DFT results

Task: estimate the DFT-PBEsol result for delta-HAlO2 in Pmn21.
Answer: volume 7.0 Å³/atom
Experiment gives HAlO2 (Pmn21) a volume of 7.05 Å³/atom (diffraction).

Q: What does MACE-MPA-0 (machine-learned potential) give for Bi3Sb in Cm (+0.75% uniaxial strain along [100])?
A: The volume is 36.0 Å³/atom.

Task: estimate the rVV10 result for tetragonal TiPbO3 (remark: doubtful: it includes the strain energy of another functional's geometry).
Answer: energy relative to the I4/m structure -23.93 meV/atom

Q: What does MACE-MPA-0 (machine-learned potential) give for InAlSc2Y2Sb6 in P2/m?
A: The formation energy is -0.57 eV/atom.